Task: estimate the PBE+D3(BJ) result for PtNbS2Se2 (space group P3m1).
Answer: calculated density 7.302 g/cm³, average nearest-neighbor distance ⟨d_NN⟩ 2.481 angstrom, cell parameter a 3.403 angstrom, cell parameter along the c axis 11.57 angstrom and ⟨d_NN⟩ (Pt site, 6-fold coordination) 2.488 angstrom

Q: What does DFT-PBE give for CuFeOTe (space group #156) (remark: not the ground state)?
A: The calculated density is 6.323 g/cm³, the average nearest-neighbor distance ⟨d_NN⟩ is 2.129 angstrom, the cell parameter a is 3.528 angstrom, the cell parameter along the c axis is 6.406 angstrom and the ⟨d_NN⟩ (Te site, 4-fold coordination) is 2.606 angstrom.

Task: estimate the DFT (LDA) result for MgMn₂SbBi (space group #156).
Answer: calculated density 7.988 g/cm³, average nearest-neighbor distance ⟨d_NN⟩ 2.564 angstrom, cell parameter a 3.522 angstrom, cell parameter along the c axis 8.996 angstrom and ⟨d_NN⟩ (Mg site, 6-fold coordination) 3.046 angstrom

Q: What does DFT-PBEsol give for wurtzite aluminum nitride (space group #186)?
A: The calculated density is 3.253 g/cm³, the average nearest-neighbor distance ⟨d_NN⟩ is 1.891 angstrom, the cell parameter a is 3.114 angstrom, the cell parameter along the c axis is 4.984 angstrom and the ⟨d_NN⟩ (Al site, 4-fold coordination) is 1.894 angstrom.
Measurements on it find a density of 3.3 g/cm³ (ceramic, 99% purity) and a = 3.111, c = 4.979 Å (wurtzite).

Q: What does DFT-PBEsol give for Ti (space group Fm-3m)?
A: The calculated density is 4.783 g/cm³, the average nearest-neighbor distance ⟨d_NN⟩ is 2.864 angstrom, the cell parameter a is 4.051 angstrom and the ⟨d_NN⟩ (Ti site, 12-fold coordination) is 2.864 angstrom.
Measurements on Ti (fcc, Fm-3m) find a = 4.02 Å (film, nanostructure, nanocrystalline, initial growth stage, ion-beam sputtered). Measurements on Ti (α, hexagonal, P63/mmc) find a density of 4.5 g/cm³.

Task: estimate the DFT-r2SCAN result for Ta₃Si₅ (space group #123).
Answer: calculated density 9.501 g/cm³, average nearest-neighbor distance ⟨d_NN⟩ 2.721 angstrom, cell parameter a 4.019 angstrom, cell parameter along the c axis 7.393 angstrom and ⟨d_NN⟩ (Si site, 12-fold coordination) 2.765 angstrom

Q: What does DFT-PBE give for cubic perovskite neodymium aluminate?
A: The calculated density is 6.840 g/cm³, the average nearest-neighbor distance ⟨d_NN⟩ is 2.037 angstrom, the cell parameter a is 3.762 angstrom and the ⟨d_NN⟩ (Nd site, 12-fold coordination) is 2.660 angstrom.
Measurements on NdAlO3 (R-3c) find a density of 7030 kg/m³.

Task: estimate the DFT-PBE result for zirconium nitride (space group #187).
Answer: calculated density 7.074 g/cm³, average nearest-neighbor distance ⟨d_NN⟩ 2.321 angstrom, cell parameter a 3.130 angstrom, cell parameter along the c axis 2.912 angstrom and ⟨d_NN⟩ (Zr site, 6-fold coordination) 2.321 angstrom
As measured, ZrN (NaCl type, Fm-3m) has a density of 7.349 g/cm³ (X-ray density).

Task: estimate the DFT-PBE result for Zr₃Si₃N₈ (space group #44).
Answer: calculated density 4.676 g/cm³, average nearest-neighbor distance ⟨d_NN⟩ 1.810 angstrom, cell parameter a 6.379 angstrom, lattice constant b 6.953 angstrom, cell parameter along the c axis 7.526 angstrom and Zr-site bond distance averaged over the first neighbor shell 2.215 angstrom

Q: What does rVV10 give for PbSnCl₆ (space group #51)?
A: The calculated density is 3.851 g/cm³, the average nearest-neighbor distance ⟨d_NN⟩ is 2.732 angstrom, the cell parameter a is 6.859 angstrom, the lattice constant b is 10.84 angstrom, the cell parameter along the c axis is 6.247 angstrom and the ⟨d_NN⟩ (Sn site, 6-fold coordination) is 2.667 angstrom.

Task: estimate the DFT-PBEsol result for RuNiCu₄Al₆ (space group #10).
Answer: calculated density 5.893 g/cm³, average nearest-neighbor distance ⟨d_NN⟩ 2.481 angstrom, cell parameter a 4.894 angstrom, lattice constant b 4.722 angstrom, cell parameter along the c axis 7.025 angstrom and β angle of the conventional unit cell 91.90 °

Q: What does DFT-PBEsol give for SiC7 (space group P-43m)?
A: The calculated density is 3.412 g/cm³, the average nearest-neighbor distance ⟨d_NN⟩ is 1.626 angstrom, the cell parameter a is 3.793 angstrom and the ⟨d_NN⟩ (C site, 4-fold coordination) is 1.629 angstrom.

Q: What does r2SCAN+D3(BJ) give for W₃NbS₄Te₄ (space group #6)?
A: The calculated density is 7.884 g/cm³, the average nearest-neighbor distance ⟨d_NN⟩ is 2.555 angstrom, the cell parameter a is 5.983 angstrom, the lattice constant b is 3.353 angstrom, the cell parameter along the c axis is 13.47 angstrom and the β angle of the conventional unit cell is 90.17 °.

Task: estimate the DFT-PBEsol result for WNb₂ (space group #69).
Answer: calculated density 12.21 g/cm³, average nearest-neighbor distance ⟨d_NN⟩ 2.757 angstrom, cell parameter a 3.204 angstrom, lattice constant b 4.571 angstrom, cell parameter along the c axis 13.73 angstrom and ⟨d_NN⟩ (Nb site, 8-fold coordination) 2.802 angstrom

Task: estimate the DFT-r2SCAN result for La₂TiNiO₆ (space group #225).
Answer: calculated density 6.709 g/cm³, average nearest-neighbor distance ⟨d_NN⟩ 2.096 angstrom, cell parameter a 7.806 angstrom and ⟨d_NN⟩ (Ti site, 6-fold coordination) 1.923 angstrom

Q: What does DFT-PBEsol give for tellurium dioxide (space group #19)?
A: The calculated density is 5.915 g/cm³, the average nearest-neighbor distance ⟨d_NN⟩ is 1.901 angstrom, the cell parameter a is 4.259 angstrom, the lattice constant b is 4.930 angstrom, the cell parameter along the c axis is 8.535 angstrom and the shortest Te nearest-neighbor distance is 1.876 angstrom.
In experiments on it, a = 4.343 Å (single crystal, 296 K, single-crystal X-ray diffraction, on the paper's own axes). In experiments on TeO2 (α (paratellurite), P41212), the density is 6 g/cm³ (single crystal).

Q: What does DFT-PBEsol give for Mn₂Co₃Pt₃ (space group #25)?
A: The calculated density is 14.34 g/cm³, the average nearest-neighbor distance ⟨d_NN⟩ is 2.501 angstrom, the cell parameter a is 3.626 angstrom, the lattice constant b is 5.277 angstrom, the cell parameter along the c axis is 5.277 angstrom and the ⟨d_NN⟩ (Pt site, 12-fold coordination) is 2.644 angstrom.

Task: estimate the DFT-PBEsol result for Sc₃BN₄ (space group #6).
Answer: calculated density 3.506 g/cm³, average nearest-neighbor distance ⟨d_NN⟩ 1.832 angstrom, cell parameter a 4.549 angstrom, lattice constant b 3.629 angstrom, cell parameter along the c axis 11.57 angstrom and β angle of the conventional unit cell 91.51 °

Q: What does rev-vdW-DF2 give for titanium ditelluride (space group #194)?
A: The calculated density is 6.110 g/cm³, the average nearest-neighbor distance ⟨d_NN⟩ is 2.791 angstrom, the cell parameter a is 3.735 angstrom, the cell parameter along the c axis is 13.63 angstrom and the ⟨d_NN⟩ (Ti site, 6-fold coordination) is 2.791 angstrom.
As measured, TiTe2 (CdI2 type, P-3m1) has a density of 6.26 g/cm³ (X-ray diffraction).

Task: estimate the DFT-PBE result for scandium monogermanide (space group #63).
Answer: calculated density 5.048 g/cm³, average nearest-neighbor distance ⟨d_NN⟩ 2.705 angstrom, cell parameter a 4.026 angstrom, lattice constant b 10.14 angstrom, cell parameter along the c axis 3.790 angstrom and ⟨d_NN⟩ (Sc site, 15-fold coordination) 3.252 angstrom
Experimentally, it has a = 4.007, b = 10.06, c = 3.762 Å (powder, diffraction, on the paper's own axes).

Q: What does DFT-PBEsol give for InBSb₂ (space group #115)?
A: The calculated density is 6.029 g/cm³, the average nearest-neighbor distance ⟨d_NN⟩ is 2.466 angstrom, the cell parameter a is 4.062 angstrom, the cell parameter along the c axis is 6.162 angstrom and the ⟨d_NN⟩ (B site, 4-fold coordination) is 2.370 angstrom.

Task: estimate the PBE+D3(BJ) result for YSbI6 (space group R3).
Answer: calculated density 4.928 g/cm³, average nearest-neighbor distance ⟨d_NN⟩ 3.019 angstrom, cell parameter a 7.439 angstrom, cell parameter along the c axis 20.51 angstrom and ⟨d_NN⟩ (Y site, 6-fold coordination) 3.018 angstrom

Q: What does DFT-PBEsol give for In₂GaAs₃ (space group #119)?
A: The calculated density is 5.509 g/cm³, the average nearest-neighbor distance ⟨d_NN⟩ is 2.555 angstrom, the cell parameter a is 4.201 angstrom, the cell parameter along the c axis is 17.90 angstrom and the ⟨d_NN⟩ (As site, 4-fold coordination) is 2.578 angstrom.

Q: What does rev-vdW-DF2 give for WTiP₂Cl₂ (space group #187)?
A: The calculated density is 5.840 g/cm³, the average nearest-neighbor distance ⟨d_NN⟩ is 2.537 angstrom, the cell parameter a is 3.002 angstrom, the cell parameter along the c axis is 13.28 angstrom and the ⟨d_NN⟩ (Ti site, 6-fold coordination) is 2.540 angstrom.

Task: estimate the rev-vdW-DF2 result for BaCdOTe (space group #63).
Answer: calculated density 6.335 g/cm³, average nearest-neighbor distance ⟨d_NN⟩ 2.535 angstrom, cell parameter a 4.380 angstrom, lattice constant b 14.63 angstrom, cell parameter along the c axis 6.433 angstrom and ⟨d_NN⟩ (Ba site, 4-fold coordination) 2.992 angstrom

Q: What does DFT-PBE give for Zr4LiAlC2 (space group P-6m2)?
A: The calculated density is 4.811 g/cm³, the average nearest-neighbor distance ⟨d_NN⟩ is 2.512 angstrom, the cell parameter a is 3.310 angstrom, the cell parameter along the c axis is 15.39 angstrom and the ⟨d_NN⟩ (Li site, 12-fold coordination) is 3.342 angstrom.

Q: What does DFT-PBEsol give for LaBi₃ (space group #221)?
A: The calculated density is 10.55 g/cm³, the average nearest-neighbor distance ⟨d_NN⟩ is 3.493 angstrom, the cell parameter a is 4.939 angstrom and the ⟨d_NN⟩ (Bi site, 12-fold coordination) is 3.493 angstrom.
When LaBi3 (Pm-3m) is measured, a = 4.99 Å.

Task: estimate the DFT-r2SCAN result for ZnCd₃O₄ (space group #215) (+0.75% uniaxial strain along [001]).
Answer: calculated density 6.369 g/cm³, average nearest-neighbor distance ⟨d_NN⟩ 2.067 angstrom, shortest bond length from Cd to its first coordination sphere 2.204 angstrom, maximum first-shell bond length around cadmium 2.204 angstrom and ⟨ε_⊥⟩ -0.355 %

Task: estimate the DFT-r2SCAN result for cubic strontium stannate.
Answer: calculated density 6.278 g/cm³, average nearest-neighbor distance ⟨d_NN⟩ 2.202 angstrom, cell parameter a 4.067 angstrom and ⟨d_NN⟩ (Sn site, 6-fold coordination) 2.034 angstrom
Measurements on SrSnO3 (orthorhombic, Pnma) find a density of 6.56 g/cm³ (powder, X-ray density).

Task: estimate the DFT-PBE result for PbSrRu₂O₆ (space group #99).
Answer: calculated density 7.844 g/cm³, average nearest-neighbor distance ⟨d_NN⟩ 2.146 angstrom, cell parameter a 3.980 angstrom, cell parameter along the c axis 7.927 angstrom and ⟨d_NN⟩ (Ru site, 6-fold coordination) 1.987 angstrom

Task: estimate the rev-vdW-DF2 result for NbWSe2Te2 (space group P-6m2).
Answer: calculated density 8.135 g/cm³, average nearest-neighbor distance ⟨d_NN⟩ 2.674 angstrom, cell parameter a 3.494 angstrom, cell parameter along the c axis 13.32 angstrom and ⟨d_NN⟩ (Nb site, 6-fold coordination) 2.616 angstrom

Q: What does DFT-PBE give for EuBaHfTiO₆ (space group #216)?
A: The calculated density is 7.545 g/cm³, the average nearest-neighbor distance ⟨d_NN⟩ is 2.175 angstrom, the cell parameter a is 8.135 angstrom and the ⟨d_NN⟩ (Ba site, 12-fold coordination) is 2.877 angstrom.